Comparing methods with experiment: volume

Na3Eu(CO3)3 (Ama2)
- calculated, r2SCAN: 12.21 Å³/atom
- experiment: 12.24 Å³/atom (diffraction)

K2Ti(IO3)6 (R-3)
- calculated, r2SCAN: 15.51 Å³/atom
- experiment: 15.42 Å³/atom (296 K, diffraction)

BaZr2F10 (C2/c)
- calculated, r2SCAN: 15.37 Å³/atom
- experiment: 14.96 Å³/atom (diffraction)

BiVO4 (C2/c)
- calculated, r2SCAN: 15.18 Å³/atom
- experiment: 12.93 Å³/atom (4 K, diffraction)

bixbyite-type Tm2S3
- calculated, vdW-DF3-opt2: 24.04 Å³/atom
- calculated, PBE0: 24.4 Å³/atom
- calculated, r2SCAN: 24.34 Å³/atom
- calculated, PBEsol: 23.65 Å³/atom
- calculated, LDA: 22.94 Å³/atom
- experiment: 24.35 Å³/atom (diffraction)

Na4P2O7 (P212121)
- calculated, r2SCAN: 12.92 Å³/atom
- experiment: 13.09 Å³/atom (diffraction)

antiperovskite Na3OCl
- calculated, PBEsol: 18.01 Å³/atom
- calculated, r2SCAN: 17.82 Å³/atom
- calculated, optB86b-vdW: 18.1 Å³/atom
- calculated, LDA: 16.88 Å³/atom
- calculated, PBE: 18.68 Å³/atom
- experiment: 18.18 Å³/atom (diffraction)

Cd(C4H4N2)(SCN)2 (P21/m)
- calculated, r²SCAN+D4: 13.77 Å³/atom
- calculated, r²SCAN+rVV10: 13.51 Å³/atom
- experiment: 14.26 Å³/atom (293 K, diffraction)

ThZr2F12 (C2/m)
- calculated, PBE0: 13.74 Å³/atom
- calculated, r2SCAN: 13.74 Å³/atom
- experiment: 13.59 Å³/atom (293 K, diffraction)

NaHg2O2I (P6222)
- calculated, r2SCAN: 21.8 Å³/atom
- calculated, PBE: 22.94 Å³/atom
- calculated, r²SCAN+rVV10: 21.16 Å³/atom
- experiment: 21.50 Å³/atom (diffraction)

P2O5 (Fdd2)
- calculated, HSE06: 13.14 Å³/atom
- calculated, r2SCAN: 12.65 Å³/atom
- calculated, PBEsol: 12.88 Å³/atom
- calculated, MACE-MPA-0+D3(BJ) (machine-learned potential): 12.7 Å³/atom
- calculated, PBE: 13.73 Å³/atom
- experiment: 12.45 Å³/atom (diffraction)

KNbO3 (P4mm)
- calculated, HSE06: 12.96 Å³/atom
- calculated, PBEsol: 12.8 Å³/atom
- calculated, r2SCAN: 12.98 Å³/atom
- calculated, LDA: 12.44 Å³/atom
- calculated, PBE: 13.43 Å³/atom
- experiment: 12.98 Å³/atom (diffraction)